{"compound": "Ag1 Co3 Cu4", "space_group": "Cm", "system": "shear strain of +1.12% between the [100] and [010] directions", "method": "HSE", "remark": "doubtful: the cells may be in different spin or electronic states, so their differences needn't come from the stated change", "density of states within about 0.2 eV of the Fermi level [states/eV per atom]": 0.233, "spin polarisation near the Fermi level [%]": -7.54, "largest spin moment on one atom [μB]": 2.279}
{"compound": "Fe6Al2O", "space_group": "Fm-3m", "system": "spins parallel", "method": "AM05", "density of states within about 0.2 eV of the Fermi level [states/eV per atom]": 1.235, "spin polarisation near the Fermi level [%]": -33.38, "largest spin moment on one atom [μB]": 1.279}
{"compound": "Co4 Re1 Y1", "space_group": "F-43m", "method": "GGA-PBEsol", "remark": "doubtful: two programs disagree under PBEsol", "density of states within about 0.2 eV of the Fermi level [states/eV per atom]": 1.645, "largest spin moment on one atom [μB]": 1.261}
{"compound": "Zr3S4Te2", "space_group": "P3m1", "method": "HSE06+D3(BJ)", "density of states within about 0.2 eV of the Fermi level [states/eV per atom]": 0.096}
{"compound": "Co2 Pb5", "space_group": "R-3m", "system": "constrained to the Pt2Pb5 lattice", "method": "GGA-PBEsol", "density of states within about 0.2 eV of the Fermi level [states/eV per atom]": 0.871}
{"compound": "Hf2 Ir3 Ni3", "space_group": "Pmmm", "system": "biaxially strained by +1.5% in the (010) plane", "method": "GGA-PBEsol", "density of states within about 0.2 eV of the Fermi level [states/eV per atom]": 0.873, "energy relative to the unstrained cell [meV/atom]": 6.959, "mean in-plane stress, positive in tension [GPa]": 5.218}
{"compound": "Cd1 O1", "space_group": "Fm-3m", "system": "biaxially strained by +2% in the (001) plane", "method": "revTPSS", "density of states within about 0.2 eV of the Fermi level [states/eV per atom]": 0.193, "mean Fermi velocity [10⁵ m/s]": 2.290, "energy relative to the unstrained cell [meV/atom]": 6.583, "mean in-plane stress, positive in tension [GPa]": 3.972}
{"compound": "Cd5S2Se3", "space_group": "I4/mmm", "system": "-1.2% uniaxial strain along [001]", "method": "GGA-PBEsol", "density of states within about 0.2 eV of the Fermi level [states/eV per atom]": 0.239, "energy relative to the unstrained cell [meV/atom]": 1.255, "uniaxial stress, positive in tension [GPa]": -1.377}
{"compound": "Ga4 Zr3", "space_group": "Immm", "method": "SG4", "density of states within about 0.2 eV of the Fermi level [states/eV per atom]": 0.457}
{"compound": "Ta", "space_group": "Pm-3n", "method": "GGA-PBEsol", "density of states within about 0.2 eV of the Fermi level [states/eV per atom]": 1.034}
{"compound": "Pb1 S4 Sn1 Zn2", "space_group": "Pmmm", "method": "r²SCAN", "density of states within about 0.2 eV of the Fermi level [states/eV per atom]": 0.184}
{"compound": "Ba2 Bi5 In1", "space_group": "I4mm", "system": "under uniaxial strain of -2.4% in the [110] direction", "method": "GGA-PBEsol", "density of states within about 0.2 eV of the Fermi level [states/eV per atom]": 0.584, "energy relative to the unstrained cell [meV/atom]": 1.843, "uniaxial stress, positive in tension [GPa]": -0.747}
{"compound": "Co2 Lu2 O3 Se2", "space_group": "I4/mmm", "method": "TM", "remark": "not the ground state", "density of states within about 0.2 eV of the Fermi level [states/eV per atom]": 0.356, "spin polarisation near the Fermi level [%]": -6.54, "largest spin moment on one atom [μB]": 2.063}
{"compound": "Pd4 Si3 Sr2", "space_group": "I-4m2", "method": "GGA-PBEsol", "remark": "doubtful", "density of states within about 0.2 eV of the Fermi level [states/eV per atom]": 0.711}
{"compound": "Ge2 Mn3 Zn1", "space_group": "P6/mmm", "system": "constrained to the Mn3SnGe2 lattice", "method": "HSE03", "density of states within about 0.2 eV of the Fermi level [states/eV per atom]": 0.412, "spin polarisation near the Fermi level [%]": -57.78, "largest spin moment on one atom [μB]": 3.529}
{"compound": "Au4 Zr1", "space_group": "I4/m", "system": "+2% (001) biaxial strain, out-of-plane dimension fixed", "method": "DFT-LDA", "density of states within about 0.2 eV of the Fermi level [states/eV per atom]": 0.387}
{"compound": "Mg5 Sn3", "space_group": "P4/mmm", "system": "constrained to the Cd5Sn3 lattice", "method": "GGA-PBEsol", "density of states within about 0.2 eV of the Fermi level [states/eV per atom]": 0.446}
{"compound": "MgYCu4", "space_group": "F-43m", "method": "MS-PBEl", "density of states within about 0.2 eV of the Fermi level [states/eV per atom]": 0.432}
{"compound": "Ca1 Pd1 Sn6", "space_group": "P4/mmm", "method": "WC", "density of states within about 0.2 eV of the Fermi level [states/eV per atom]": 0.519}
{"compound": "post-perovskite Mn2O3", "space_group": "Cmcm", "method": "DFT-LDA", "density of states within about 0.2 eV of the Fermi level [states/eV per atom]": 0.482, "spin polarisation near the Fermi level [%]": 34.50, "largest spin moment on one atom [μB]": 4.202, "measured": "Mn2O3 (Pbca): ordered moment = 3.1 μB (for Mn, 2 K, neutron powder diffraction)"}
{"compound": "Ag2 Ni1 Y3", "space_group": "P4/mmm", "method": "r²SCAN", "density of states within about 0.2 eV of the Fermi level [states/eV per atom]": 0.733, "shear modulus (Hill average) [GPa]": 30.78, "Young's modulus (Hill average) [GPa]": 81.53, "elastic constant C11 [GPa]": 125.5, "elastic constant C12 [GPa]": 49.80, "elastic constant C13 [GPa]": 57.84}
{"compound": "P1 Sb2 Y3", "space_group": "P-3m1", "system": "biaxially strained by -0.75% in the (0001) plane", "method": "LAK", "density of states within about 0.2 eV of the Fermi level [states/eV per atom]": 0.133}
{"compound": "Hf4ZrVN4", "space_group": "Cm", "method": "v2-sregTM", "density of states within about 0.2 eV of the Fermi level [states/eV per atom]": 0.475}
{"compound": "Pt1 W8", "space_group": "I4/mmm", "system": "at a pressure of 12 GPa", "method": "LAK", "density of states within about 0.2 eV of the Fermi level [states/eV per atom]": 0.672}
{"compound": "BaPbIrGe2", "space_group": "I4mm", "method": "GGA-PBEsol", "density of states within about 0.2 eV of the Fermi level [states/eV per atom]": 0.352, "shear modulus (Hill average) [GPa]": 39.57, "Young's modulus (Hill average) [GPa]": 102.6, "elastic constant C11 [GPa]": 153.0, "elastic constant C12 [GPa]": 44.57, "elastic constant C13 [GPa]": 55.33}
{"compound": "Ga1 Ni2 Ru1", "space_group": "P4/mmm", "method": "r²SCAN", "density of states within about 0.2 eV of the Fermi level [states/eV per atom]": 0.685, "mean Fermi velocity [10⁵ m/s]": 3.432, "spin polarisation near the Fermi level [%]": -26.34, "largest spin moment on one atom [μB]": 1.060}
{"compound": "Al6 Co3 Ni1", "space_group": "Amm2", "system": "constrained to the Ru3NiAl6 lattice", "method": "HISS", "density of states within about 0.2 eV of the Fermi level [states/eV per atom]": 0.146, "spin polarisation near the Fermi level [%]": 18.65, "largest spin moment on one atom [μB]": 1.604}
{"compound": "Zn2Al", "space_group": "Immm", "method": "OFR2", "density of states within about 0.2 eV of the Fermi level [states/eV per atom]": 0.314}
{"compound": "Cu1 Pd1 Pt1 Ru1", "space_group": "F-43m", "system": "constrained to the FePtPdCu lattice", "method": "GGA-PBEsol", "density of states within about 0.2 eV of the Fermi level [states/eV per atom]": 1.252, "mean Fermi velocity [10⁵ m/s]": 2.400, "spin polarisation near the Fermi level [%]": -18.49, "largest spin moment on one atom [μB]": 1.107}
{"compound": "Co1 Ir2 Si3 Ti3", "space_group": "P3m1", "system": "constrained to the Ti3CoNi2Si3 lattice", "method": "OFR2", "density of states within about 0.2 eV of the Fermi level [states/eV per atom]": 0.745}
{"compound": "Al4 Au2 Sc3", "space_group": "C2/m", "system": "constrained to the Sc3Au2Ga4 lattice", "method": "GGA-PBEsol", "density of states within about 0.2 eV of the Fermi level [states/eV per atom]": 0.614}
{"compound": "Pt4 Rh1 V3", "space_group": "Amm2", "system": "at a pressure of 16 GPa", "method": "vdW-DF-cx", "density of states within about 0.2 eV of the Fermi level [states/eV per atom]": 0.961}